Simulation summary

monoclinic Br$_3$Cd in C2
functional: PET-OMat-S (machine-learned potential)
remark: doubtful: it relaxed to a cell whose proportions differ from the given one's by over 8%
K$_0$: 2 GPa

AsCrS$_4$, two-dimensional structure, lattice parameters set to CrPS$_4$ values
functional: DFT-LDA
total magnetic moment per atom: 0.49 μB per atom

Ga2Al2B3As7 in R3m, +1.5% biaxial strain in the (0001) plane
functional: r²SCAN
E$_{strained}$ − E$_{unstrained}$: 5.056 meV/atom
mean in-plane normal stress in the tension-positive convention: 2.799 GPa

Ni2PtMn in Pmmm
functional: PBEsol+DMFT
largest screened d-shell local moment in the paramagnetic phase: 3.453 μB
largest instantaneous d-shell magnetic moment: 3.635 μB

Ru3Pt in Imm2
functional: MS-PBEl
density of states within about 0.2 eV of the Fermi energy: 1.039 states/eV per atom
average v$_F$: 3.954 10⁵ m/s

Ag
functional: EAM (force field)
volume: 17.1 Å³/atom
experimental value: volume 17.06 Å³/atom (diffraction)

Zr4C2PSe in P-6m2
functional: MACE-MPA-0 (machine-learned potential)
G$_{Hill}$: 97.21 GPa
VRH Young's modulus: 242.3 GPa
single-crystal elastic constant C11: 272.1 GPa
single-crystal elastic constant C12: 83.94 GPa
single-crystal elastic constant C13: 108.5 GPa
single-crystal elastic constant C33: 289.1 GPa

CaRhCl6 in R-3
functional: r²SCAN
formation energy: -1.36 eV/atom

BaLi4Sb2 in R-3m, +6.75% shear strain between [0001] and [11-20]
functional: GW (G₀W₀@r²SCAN)
computed minimum direct energy gap: 1.907 eV
median optical transition energy: 4.184 eV

monoclinic Al$_2$InN$_4$Y in C2/m
functional: r²SCAN
remark: doubtful: two programs disagree under PBEsol
hole eff. mass (directional harmonic avg.): 1.002 m₀

rhombohedral B$_3$Mo in R$\bar{3}$m, lattice parameters set to CrB$_3$ values
functional: rMS-RPBEl
density of states within about 0.2 eV of the Fermi energy: 0.204 states/eV per atom

fcc W
functional: DFT-LDA
density of states within about 0.2 eV of the Fermi energy: 1.216 states/eV per atom
average v$_F$: 5.046 10⁵ m/s

PbAg2SnS4 in I222, started as I222 (form 1)
functional: M05-2X
computed minimum direct energy gap: 4.016 eV

C6H12S2 in P-1
functional: r²SCAN+D3(BJ)-ATM
computed minimum direct energy gap: 2.507 eV

tetragonal O$_5$Pb$_2$Ti$_2$ in P4/mmm
functional: GGA-PBEsol
frequency of the lowest Γ-point optical mode (negative values denote imaginary frequencies): -153.3 cm^-1

tetragonal CHf$_4$N$_4$W in I4mm
functional: r²SCAN
density of states within about 0.2 eV of the Fermi energy: 0.335 states/eV per atom

Pb4Sn2Se5Te in P3m1
functional: GGA-PBEsol
single-crystal elastic constant C44: 47.32 GPa
Hill-averaged Poisson ratio: 0.257
v$_L$ (polycrystal): 3.429 km s⁻¹
transverse sound velocity v$_t$ of the polycrystalline aggregate: 1.961 km s⁻¹
Θ$_D$ (elastic): 212.5 K

tetragonal CuRuW$_2$ in P4/mmm
functional: DFT-LDA
volume: 13.8 Å³/atom

monoclinic Fe$_2$N$_3$NaSr$_2$ in C2/c, uniaxially strained by -4.5% along [100], zero transverse strain
functional: HSE
computed band gap E$_g$: 1.68 eV

tetragonal AsGa$_7$Sb$_6$ in I$\bar{4}$m2
functional: PET-OMAD-S (machine-learned potential)
K$_0$: 50 GPa

orthorhombic Ge$_4$MoTi in F222
functional: r²SCAN
volume: 15.5 Å³/atom

rhombohedral Al$_3$In$_4$NP$_6$ in R3m
functional: r²SCAN
formation energy: -0.41 eV/atom

rhombohedral CdLa$_2$MnO$_6$ in R$\bar{3}$, lattice parameters set to MgLa$_2$MnO$_6$ values
functional: PBEsol+DMFT
largest screened d-shell local moment in the paramagnetic phase: 2.892 μB
largest instantaneous d-shell magnetic moment: 3.101 μB

monoclinic BeCd$_2$HgMg$_2$S$_6$ in Pm
functional: r²SCAN
mean first-shell distance at the S site: 2.444 Å

6R-Se$_2$Ta, under 3 GPa
functional: r²SCAN+D3(BJ)-ATM
volume: 20.8 Å³/atom
experimental value: Se2Ta (P63/mmc) at ambient pressure: volume 21.58 Å³/atom (diffraction)

bilayer nickelate La$_3$Ni$_2$O$_6$
functional: r²SCAN
unit-cell parameter a: 3.932 Å
length of lattice vector c: 19.50 Å
density ρ: 6.939 g cm⁻³
average nearest-neighbor distance ⟨d$_{NN}$⟩: 2.160 Å
smallest first-neighbour distance of nickel: 1.966 Å
longest Ni bond length in the first coordination shell: 1.966 Å
experimental value: a = 3.969, c = 19.315 Å (298 K, diffraction)

C7H10N2O2 in P-1, at 6 GPa
functional: r²SCAN+D3(BJ)
volumetric strain: -18.99 %

α-cristobalite GeO$_2$ in P4$_1$2$_1$2, +2.4% isotropic strain within the (100) plane
functional: MACE-MPA-0+D3(BJ) (machine-learned potential)
volume: 15.6 Å³/atom
experimental value: unstrained GeO2 (P42/mnm): volume 9.26 Å³/atom (diffraction)

Mg6S5Se in C222
functional: PET-OMat-S (machine-learned potential)
K$_0$: 53 GPa

YPd5Al4 in P4/mmm, +0.75% uniaxial strain along [100]
functional: SCAN+rVV10
remark: doubtful
density of states within about 0.2 eV of the Fermi energy: 0.365 states/eV per atom

orthorhombic Au$_3$CuMn$_2$ in Cmmm, [001], [100] shear strain component = +1.2%
functional: GGA-PBEsol
density of states within about 0.4 eV of the Fermi energy: 0.606 states/eV per atom
largest atomic spin magnetic moment: 3.788 μB
E$_{strained}$ − E$_{unstrained}$: 0.542 meV/atom
shearing stress (τ): 0.951 GPa

antiperovskite AlCLu$_3$
functional: SCAN
formation energy: -0.56 eV/atom